S6 Sn1 Ta1 Ti1 in P3m1 by PBEsol+SOC => density of states within about 0.2 eV of the Fermi level 0.312 states/eV per atom
Ag1 Ba2 Cu1 Ge6 in Amm2 by r²SCAN => formation energy -0.36 eV per atom
Ba2 S1 Se3 Sn1 Sr1 in Pm by GGA-PBEsol => elastic Debye temperature 229.7 K
Co3 Ni1 Pd2 Pt2 in C2/m by r²SCAN => volume 13.3 Å³ per atom
Sn1 Zr2 in I4/mmm, on the lattice of Ta2Sn by GGA-PBEsol => density of states within about 0.2 eV of the Fermi level 0.809 states/eV per atom, mean Fermi velocity 3.431 10⁵ m/s
Be2 Hg1 Te4 Zn1 in P3m1 by r²SCAN => lowest optical phonon at the zone centre (negative if imaginary) 22.61 cm⁻¹
MgCu2GeSe4 in I-42m, +1.5% uniaxial strain along [001] by r²SCAN => mean transverse strain -0.549 %
AgInTe$_2$ (silver indium telluride) in P$\bar{4}$m2 by HSE (remark: doubtful: it includes the strain energy of another functional's geometry) => formation energy -0.41 eV per atom [measured: AgInTe2 (I-42d): formation enthalpy = -0.298 eV per atom (at 298 K, by electromotive force measurements)]
Mg2 Pd2 Sc1 in P$\bar{3}$m1 by GGA-PBEsol => resistivity at 300 K 14.0 μΩ cm
Al1 Au2 Pt1 in I$\bar{4}$m2 by HSE (remark: without LO-TO splitting) => highest zone-center phonon frequency 176 cm⁻¹
C15 ZrCo2 in Fd-3m, -1.6% uniaxial strain along [001] by GGA-PBEsol => resistivity at 300 K 42.2 μΩ cm
Al1 As1 In2 P2 in Cm by r²SCAN => mean electron effective mass 0.10 electron masses
As2 Au1 Cs4 Cu1 in C2/m, -1.5% uniaxial strain along [100] by GGA-PBEsol => lowest optical phonon at the zone centre (negative if imaginary) 35.22 cm⁻¹
Au1 In3 Pd2 in P$\bar{3}$m1 by GGA-PBEsol => formation energy -0.38 eV per atom
Mn7Al2 in P-3m1 by PBEsol+DMFT => largest lasting moment of a d shell in the paramagnet 2.067 μB, largest instantaneous moment of a d shell 2.663 μB
Cu1 Hf1 Sc2 in P4/mmm, +1% uniaxial strain along [001] by BEEF-vdW => density of states within about 0.2 eV of the Fermi level 1.112 states/eV per atom, mean Fermi velocity 2.579 10⁵ m/s, energy relative to the unstrained cell 0.473 meV/atom, uniaxial stress, positive in tension 0.775 GPa
Al6 As5 Sb1 in Cm by optB86b-vdW (remark: doubtful: the gap is so narrow that the bands may be crossed or inverted) => computed smallest direct gap 0.242 eV
orthorhombic barium disilicide by r²SCAN (remark: doubtful) => static dielectric constant 17.4
Cl6 Li1 Rb1 Sn1 in P312, +0.8% biaxial strain in the (0001) plane by r²SCAN => energy relative to the unstrained cell 0.346 meV/atom, mean in-plane stress, positive in tension 0.224 GPa
MgZn2S3 in P31m by r²SCAN => lowest optical phonon at the zone centre (negative if imaginary) 75.59 cm⁻¹, mean lattice thermal conductivity at 300 K 14.16 W/(m K), lattice thermal conductivity across the c axis at 300 K 14.02 W/(m K), lattice thermal conductivity along the c axis at 300 K 14.46 W/(m K), mean lattice thermal conductivity at 300 K with a single isotope of each element 14.60 W/(m K)
Sn5Ge2Si3 in R3m, at 1 GPa by rev-vdW-DF2 => volume 28.5 Å³ per atom
Al6 As3 Ga1 P4 in R3m by r²SCAN => density 3.201 g/cm³, mean distance to the nearest neighbour 2.393 Å, lattice constant a 3.933 Å, lattice constant c 67.42 Å, mean distance from the Al site to its 4 nearest neighbours 2.405 Å
Al3 As2 Sb1 in Imm2 by PET-MAD-S 1.6 (machine-learned potential) => bulk modulus 60 GPa
Sn1 Ti3 in Pm$\bar{3}$m, -0.5% uniaxial strain along [111] by PET-MAD-S 1.6 (machine-learned potential) (remark: without LO-TO splitting) => highest zone-center phonon frequency 256 cm⁻¹
Si3 Ti2 in P6$_3$/mmc by GGA-PBEsol => volume 16.1 Å³ per atom
Pd2 Tl3 in P$\bar{3}$m1, -2.4% biaxial strain in the (10-10) plane by r²SCAN => volume 21.9 Å³ per atom
Ag5 Cu3 in P4/mmm by EAM (force field) (remark: without LO-TO splitting) => highest zone-center phonon frequency 202 cm⁻¹
Sr3Ti2SnO9 in P-3m1 by GGA-PBEsol (remark: without LO-TO splitting) => highest zone-center phonon frequency 823 cm⁻¹
MnP-type platinum monogermanide in Pnma by HSE => formation energy -0.60 eV per atom [measured: formation enthalpy = -90.79 kJ/mol (direct synthesis calorimetry)]
Au1 Pd1 Sb2 in P$\bar{3}$m1 by DFT-LDA => density of states within about 0.2 eV of the Fermi level 0.404 states/eV per atom, mean Fermi velocity 7.311 10⁵ m/s
CaAl2P2 in R-3m by PET-OMAD-S (machine-learned potential) => volume 20.9 Å³ per atom
In2 La3 Zn1 in P4/mmm, +1.5% biaxial strain in the (001) plane by r²SCAN => lattice constant a 3.891 Å, lattice constant c 11.81 Å, density 6.609 g/cm³, mean distance to the nearest neighbour 3.353 Å, shortest distance from Zn to its first shell of neighbours 3.265 Å, longest distance from Zn to its first shell of neighbours 3.265 Å